Calculated properties

[r2SCAN] InNb4C2S [#187]: room-temperature resistivity = 27.5 μΩ·cm
[LDA] hexagonal ZnTe [#186]: volume = 26.7 Å^3/atom [expt.: volume = 27.59 Å³/atom (diffraction)]
[HISS+SOC] AgMgCsS2 [#67], -3% (010) biaxial strain: calculated bandgap = 3.51 eV
[vdW-DF2] CdHOBr [#186], +3% (0001) biaxial strain: strain energy E_s = 7.596 meV/atom, mean biaxial stress (tension positive) = 2.224 GPa
[PET-OMAD-S (machine-learned potential)] Hg2Mg2SSe3 [#156] (remark: without LO-TO splitting): top zone-centre optical mode = 335 cm-1
[MVS] Al3PAs2 [Imm2] (remark: doubtful): CBM effective mass = 0.32 mₑ
[SevenNet-l3i5 (machine-learned potential)] V2Os [P-3m1]: Hill-averaged shear modulus G_H = 69.76 GPa, aggregate Young's modulus Y (VRH) = 192.6 GPa, single-crystal elastic constant C11 = 364.2 GPa, single-crystal elastic constant C12 = 222.1 GPa, single-crystal elastic constant C13 = 213.5 GPa, single-crystal elastic constant C33 = 393.3 GPa
[SevenNet-0 (machine-learned potential)] InSb [#166]: formation energy from the elements = -0.01 eV per atom [expt.: InSb (zincblende, F-43m): formation enthalpy = -30.5 kJ/mol (300 K)]